Calculated properties

Q: What does DFT (PBEsol) give for rocksalt CsH?
A: The polycrystalline Poisson's ratio ν (Hill average) is 0.204, the isotropic aggregate VP is 2.366 km s⁻¹, the isotropic aggregate VS is 1.442 km s⁻¹ and the ΘD (elastic) is 151.5 K.

Task: estimate the DFT (PBEsol) result for cubic perovskite CsSnBr3.
Answer: polycrystalline Poisson's ratio ν (Hill average) 0.318, isotropic aggregate VP 2.888 km s⁻¹, isotropic aggregate VS 1.493 km s⁻¹ and ΘD (elastic) 147.2 K

Q: What does PBE+D3(BJ) give for villiaumite (NaF)?
A: The polycrystalline Poisson's ratio ν (Hill average) is 0.249, the isotropic aggregate VP is 5.744 km s⁻¹, the isotropic aggregate VS is 3.321 km s⁻¹ and the ΘD (elastic) is 474.7 K.
In the lab, it shows a Poisson's ratio of 0.24 (cubic, polycrystal, 293 K), a longitudinal speed of sound of 5.67 km/s (298 K), a transverse speed of sound of 3.323 km/s (NaCl structure, polycrystal, derived from elastic constants and density, VRH average) and a Debye temperature of 492 K (from elastic constants at 4.2 K).

Q: What does r2SCAN meta-GGA give for cubic WC?
A: The polycrystalline Poisson's ratio ν (Hill average) is 0.300, the isotropic aggregate VP is 6.304 km s⁻¹, the isotropic aggregate VS is 3.372 km s⁻¹ and the ΘD (elastic) is 513.0 K.
Experimentally, WC (P-6m2) has a longitudinal speed of sound of 7.18 km/s (ceramic, 98.5% dense, sound velocity measurement), a transverse speed of sound of 4.18 km/s (ultrasonic) and a Debye temperature of 453 K. Experimentally, WC (hexagonal, P-6m2) has a Poisson's ratio of 0.22.

Task: estimate the r2SCAN+rVV10 result for sulvanite-type Cu3TaTe4.
Answer: polycrystalline Poisson's ratio ν (Hill average) 0.231, isotropic aggregate VP 3.167 km s⁻¹, isotropic aggregate VS 1.873 km s⁻¹ and ΘD (elastic) 209.4 K

Q: What does DFT (PBE) give for Heusler NbRu2Al?
A: The polycrystalline Poisson's ratio ν (Hill average) is 0.281, the isotropic aggregate VP is 6.568 km s⁻¹, the isotropic aggregate VS is 3.624 km s⁻¹ and the ΘD (elastic) is 490.0 K.

Q: What does DFT (PBEsol) give for CdZn3O4 (space group #215)?
A: The polycrystalline Poisson's ratio ν (Hill average) is 0.391, the isotropic aggregate VP is 5.404 km s⁻¹, the isotropic aggregate VS is 2.283 km s⁻¹ and the ΘD (elastic) is 328.2 K.

Q: What does r2SCAN meta-GGA give for fluorite-type SnO2?
A: The polycrystalline Poisson's ratio ν (Hill average) is 0.363.
Experiment gives SnO2 (P42/mnm) a Poisson's ratio of 0.29 (298 K).

Task: estimate the r2SCAN meta-GGA result for modified-fluorite RuO2.
Answer: polycrystalline Poisson's ratio ν (Hill average) 0.275, isotropic aggregate VP 8.261 km s⁻¹, isotropic aggregate VS 4.603 km s⁻¹ and ΘD (elastic) 722.0 K
Experimentally, RuO2 (P42/mnm) has a Debye temperature of 587 K (single crystal, calorimetric, T^3 term of specific heat).

Q: What does DFT (PBEsol) give for BaCaTi2O6 (space group Fm-3m)?
A: The polycrystalline Poisson's ratio ν (Hill average) is 0.243, the isotropic aggregate VP is 8.123 km s⁻¹, the isotropic aggregate VS is 4.735 km s⁻¹ and the ΘD (elastic) is 683.8 K.

Q: What does DFT (PBEsol) give for Cs2SeBr6 (space group #225)?
A: The polycrystalline Poisson's ratio ν (Hill average) is 0.259, the isotropic aggregate VP is 2.134 km s⁻¹, the isotropic aggregate VS is 1.217 km s⁻¹ and the ΘD (elastic) is 124.5 K.

Task: estimate the AM05 result for rocksalt YSb (space group #225).
Answer: polycrystalline Poisson's ratio ν (Hill average) 0.260, isotropic aggregate VP 4.421 km s⁻¹, isotropic aggregate VS 2.519 km s⁻¹ and ΘD (elastic) 272.3 K

Task: estimate the DFT-LDA result for Rb4SnS4 (space group #215).
Answer: polycrystalline Poisson's ratio ν (Hill average) 0.331, isotropic aggregate VP 3.361 km s⁻¹, isotropic aggregate VS 1.690 km s⁻¹ and ΘD (elastic) 179.7 K

Task: estimate the DFT-LDA result for C15 ScAl2 (space group Fd-3m).
Answer: polycrystalline Poisson's ratio ν (Hill average) 0.181, isotropic aggregate VP 7.979 km s⁻¹, isotropic aggregate VS 4.981 km s⁻¹ and ΘD (elastic) 635.2 K

Q: What does DFT (PBE) give for KI (space group Pm-3m)?
A: The polycrystalline Poisson's ratio ν (Hill average) is 0.315.
In the lab, KI (NaCl structure, Fm-3m) shows a Poisson's ratio of 0.29 (polycrystal, 298 K, Voigt-Reuss-Hill average of single-crystal constants, from single-crystal elastic constants).

Q: What does PBEsol+D3 give for SiC (space group #216) (constrained to the GeC lattice)?
A: The polycrystalline Poisson's ratio ν (Hill average) is 0.050, the isotropic aggregate VP is 10.83 km s⁻¹, the isotropic aggregate VS is 7.451 km s⁻¹ and the ΘD (elastic) is 1057 K.
In experiments on unstrained SiC (3C, F-43m), the Debye temperature is 1200 K. In experiments on unstrained SiC (cubic, F-43m), the longitudinal speed of sound is 11.2 km/s. In experiments on unstrained SiC (phase not stated), the transverse speed of sound is 7640 m/s (ceramic, density 3.1 g/cm3, acoustic microscopy pulse echo). In experiments on unstrained SiC (β, F-43m), the Poisson's ratio is 0.19.